Calculated properties

Compound	Space group	System	Theory	Remark	Volume per atom [A^3/atom]	observed
tetragonal SrTiO3	I4/mcm	at 3 GPa	DFT-HSE06	-	11.7	SrTiO3 (I4/mcm) at ambient pressure: volume = 11.84 Å³/atom (diffraction)
H2I4KRb	I4	-	DFT-r2SCAN	-	36.6	-
Cu2MgS2SeSiTe	Cc	-	PET-OMat-S (machine-learned potential)	-	22.3	-
AuHfZn4	P6/mmm	ε_[0001] = -2.4%, uniaxial	OFR2	-	15.3	-
RbAuF4 (rubidium tetrafluoroaurate)	P4/mmm	under 2.5 GPa	DFT (LDA)	-	17.7	RbAuF4 (I4/mcm) at ambient pressure: volume = 18.86 Å³/atom (diffraction)
RuCo4Al5	Cmmm	-2.4% biaxial strain in the (001) plane	DFT-r2SCAN	-	11.4	-
AgSSeY	P21	under 2 GPa	DFT-PBEsol	-	21.5	-
Ag2Se2Sr	C2/c	-	DFT-r2SCAN	-	25.8	-
hcp argon	-	-	rVV10	doubtful: two programs disagree under rVV10	34.7	-
Sn2YZn2	P4/nmm	-	DFT-HSE06	-	22.9	-
matlockite-type BaFI	-	-	DFT (LDA)	-	26.8	volume = 28.74 Å³/atom (diffraction)
2H-niobium diselenide	P63/mmc	ε_[11-20] = -1%, uniaxial	HSE06+D3(BJ)	-	20.5	unstrained NbSe2 (P63/mmc): volume = 21.44 Å³/atom (diffraction)